{"formula": "AgHg2BTe4", "sg": "I-4", "xc": "TASK", "computed smallest direct gap [eV]": 0.252}
{"formula": "Y6BiO12", "sg": "R-3", "xc": "LDA", "density of states within about 0.4 eV of the Fermi level [states/eV per atom]": 0.550}
{"formula": "Rb2ZnSe2", "sg": "Ibam", "xc": "r²SCAN", "volume [Å³ per atom]": 32.4}
{"formula": "NbAl4", "sg": "R-3m", "xc": "r²SCAN", "volume [Å³ per atom]": 16.7}
{"formula": "InGa2As3", "sg": "C222", "xc": "HSE", "computed band gap [eV]": 0.84}
{"formula": "ScCu4Cd", "sg": "F-43m", "case": "+1.2% isotropic strain within the (110) plane", "xc": "HSE", "volume [Å³ per atom]": 15.0}
{"formula": "LaLiBi2", "sg": "P4/nmm", "case": "same cell size and shape as LaPdBi2", "xc": "r²SCAN", "mean distance to the nearest neighbour [Å]": 3.087, "mean distance from the Li site to its 4 nearest neighbours [Å]": 2.806}
{"formula": "Zn3N2", "sg": "P-3m1", "expt.": "Zn3N2 (anti-bixbyite, Ia-3): optical gap 1.49 eV (direct; sputtered polycrystalline film with about 5 at.% oxygen, Tauc plot)", "xc": "optB88-vdW", "computed band gap [eV]": 0.00}
{"formula": "BaAgBiS3", "sg": "P2_1/m", "xc": "HISS", "mean electron effective mass [electron masses]": 0.38}
{"formula": "HfGeO4", "sg": "I4_1/amd", "expt.": "HfGeO4 (I41/a): bulk modulus 242 GPa (high-pressure angle-dispersive powder X-ray diffraction)", "xc": "r²SCAN", "bulk modulus [GPa]": 226}
{"formula": "Cd3Zn2Se3STe", "sg": "Cm", "xc": "r²SCAN", "hole mass (harmonic mean over directions) [m_e]": 0.536, "highest zone-centre vibration of the computed cell [cm⁻¹]": 298.4, "energy of mixing from Cd3Zn2Se4Te and Cd3Zn2S4Te in the Imm2 structure [meV/atom]": -0.429}
{"formula": "Y2ScGaN4", "sg": "R3m", "xc": "B1WC", "computed smallest direct gap [eV]": 2.445}